Crystal, Symmetry, Case, Theory, Remark, Result, observed
ordered CdTe0.5Se0.5, "P-4m2, No. 115", under biaxial strain of -3% in the (001) plane, DFT (PBE), without LO-TO splitting, highest zone-center phonon 159 cm⁻¹, -
Cs2AgInCl6 double perovskite, Fm-3m, -2% uniaxial strain along [111], DFT (PBEsol), -, lattice constant a 10.36 Å; density 4.189 g/cm³; mean distance to the nearest neighbour 2.761 Å; shortest distance from Ag to its first shell of neighbours 2.652 Å; longest distance from Ag to its first shell of neighbours 2.652 Å; mean transverse strain 0.705 %, "unstrained Cs2AgInCl6 (cubic double perovskite (elpasolite), Fm-3m): a = 10.481 Å (powder XRD)"
NiZnV2O7, "C2, No. 5", -, PBE+U, -, magnetic moment 0.18 μB per atom, -
WReO6, P4/mmm, started as P4/mmm, DFT (PBEsol), -, volume 13.6 Å³ per atom, -
HfSiP2Br2, "Pm, No. 6", P = 0.5 GPa, r2SCAN+D3(BJ), -, lattice constant a 6.144 Å; lattice constant b 3.595 Å; lattice constant c 6.871 Å; density 4.688 g/cm³; mean distance to the nearest neighbour 2.361 Å; mean distance from the Br site to its first shell of neighbours 2.634 Å, -
platinum dialuminide, "P4/mmm, No. 123", -, DFT (PBE), -, lowest optical phonon at the zone centre (negative if imaginary) 131.4 cm⁻¹, -
Zn2As2O7, C2/m, -, revPBE+D3(BJ), -, formation energy -1.05 eV per atom, -
Mn2Te3, R-3c, +1.6% biaxial strain in the (0001) plane, DFT (PBEsol), doubtful, lattice constant c 17.02 Å; longest distance from Te to its first shell of neighbours 2.662 Å; strain normal to the (0001) plane -1.057 %, -
Na2SnTeO6, "R-3, No. 148", -, DFT (PBE), -, hole mass (harmonic mean over directions) 3.173 m_e, -
tetragonal PTO, -, -, PET-MAD-S 1.6 (machine-learned potential), -, lowest optical phonon at the zone centre (negative if imaginary) 94.28 cm⁻¹, -
ordered Cd0.5Zn0.5S, "P3m1, No. 156", -, DFT (PBEsol), -, energy relative to the Pm structure 4.31 meV/atom, -
Hf2TiIrSi4, Pm, -2.25% uniaxial strain along [010], r2SCAN meta-GGA, -, lattice constant a 5.030 Å; lattice constant b 3.697 Å; lattice constant c 6.692 Å; density 9.470 g/cm³; mean distance to the nearest neighbour 2.489 Å; shortest distance from Ti to its first shell of neighbours 2.592 Å, -